DFT results

Crystal, Symmetry, System, Functional, Remark, Result, observed
TmZn, "Pm-3m, cubic", -, PET-OMat-S (machine-learned potential), -, cell volume per atom 21.8 Å³/atom, volume 21.70 Å³/atom (diffraction)
GaAl2N3, P3m1, -, PET-MAD-S 1.6 (machine-learned potential), -, VRH shear modulus G 124.5 GPa; E_Hill 307.9 GPa; elastic stiffness constant C11 399.5 GPa; elastic stiffness constant C12 109.9 GPa; elastic stiffness constant C13 73.62 GPa; elastic stiffness constant C33 437.7 GPa, -
Mn3Fe8Co, R32, -, MEAM (force field), -, elastic stiffness constant C44 38.49 GPa; Voigt-Reuss-Hill Poisson ratio ν_VRH 0.376; longitudinal sound speed in the polycrystalline material 5.455 km/s; polycrystalline transverse sound velocity 2.432 km/s; Debye temperature from elastic wave velocities 357.8 K, -
willemite-II Si3N4, I-43d, -, PBE+D3(BJ), -, theoretical bandgap energy 4.12 eV, "Si3N4 (cubic spinel, Fd-3m): band gap 4.8 eV (powder, soft X-ray absorption and emission spectroscopy)"
Cs2NaBiF6, Fm-3m, -, CHGNet 0.3.0 (machine-learned potential), -, cell volume per atom 20.2 Å³/atom, volume 19.40 Å³/atom (diffraction)
Ga4AlAs5, "Imm2, orthorhombic", +1.5% uniaxial strain along [010], PBE0@PBE, -, theoretical minimum direct band gap 1.962 eV, "Al0.2Ga0.8As (alloy, F-43m): band gap 1.7 eV (film, host layers of quantum well solar cell)"
Sc2GaAlO6, "R3, rhombohedral", at 7.5 GPa, PBEsol, doubtful, m_h* (harmonic average over directions) 1.103 m0, -
HfTa3C4, "Pm-3m, cubic", on the lattice of Ta3NbC4, PBEsol, -, K_0 351 GPa, -
perovskite strontium tin oxide, "Pnma, orthorhombic", -, PBEsol, -, effective mass of electrons 0.40 m0, -
Na6CdI8, Fm-3m, -, PET-OMAD-S (machine-learned potential), -, enthalpy of formation -1.24 eV/atom, -
Sn4Se5S3, "Cm, monoclinic", +1% biaxial strain in the (010) plane, r2SCAN, -, effective mass of electrons 0.35 m0, -
TaVNb2O10, "P1, triclinic", -3% biaxial strain in the (010) plane, PBE, -, ΔE vs. the undeformed cell 16.87 meV/atom; direction-averaged in-plane stress σ_ip (positive for tension) -6.406 GPa, -
Pd5CaSe, "P4/mmm, tetragonal", -, r²SCAN+rVV10, -, elastic stiffness constant C33 180.4 GPa; elastic stiffness constant C44 44.72 GPa; Voigt-Reuss-Hill Poisson ratio ν_VRH 0.352; longitudinal sound speed in the polycrystalline material 4.466 km/s; polycrystalline transverse sound velocity 2.133 km/s; Debye temperature from elastic wave velocities 278.6 K, -
SnPtSe4, -, sheet, PBEsol, -, ionization potential (IP) 5.44 eV, -
Pb6Cd2S3Se5, "Pm, monoclinic", -, r2SCAN, -, m_h* (harmonic average over directions) 0.300 m0, -
Al4PAs2Sb, "Pm, monoclinic", +1.6% uniaxial strain along [001], MACE-MPA-0 (machine-learned potential), -, cell volume per atom 24.1 Å³/atom, -
CdZnS2, "P3m1, trigonal", "+2.4% biaxial strain in the (10-10) plane, other dimensions held", r2SCAN, -, average nearest-neighbor distance 2.439 angstrom; shortest Cd–neighbor distance in the first coordination shell 2.536 angstrom; longest Cd bond length in the first coordination shell 2.588 angstrom, -
FeCoPtNi, "Pmmm, orthorhombic", -, PBE, -, net magnetization 1.39 μ_B/atom, "Fe0.25Co0.25Ni0.25Pt0.25 (alloy, Fm-3m): saturation moment per atom 1.456 μB (50 K, isothermal magnetization curve)"
HfC (hafnium(IV) carbide), "P3m1, trigonal", -, r²SCAN+rVV10, -, theoretical bandgap energy 0.00 eV, -
BaLaZr2O6, "Fm-3m, cubic", -, LDA, -, VRH shear modulus G 58.28 GPa; E_Hill 158.0 GPa; elastic stiffness constant C11 357.7 GPa; elastic stiffness constant C12 93.91 GPa; elastic stiffness constant C44 31.30 GPa; Voigt-Reuss-Hill Poisson ratio ν_VRH 0.355, -
ScBiAl2O6, R32, -, PW91, -, effective mass of electrons 0.48 m0, -
Ge2VSbTe5, "P3m1, trigonal", -1.6% biaxial strain in the (0001) plane, rev-vdW-DF2, -, net magnetization 0.23 μ_B/atom, -
Sn4C3Ge, Amm2, -, PBEsol, -, cell volume per atom 18.8 Å³/atom, -
VOCl, -, sheet, PBE+U, -, electron affinity 4.75 eV, -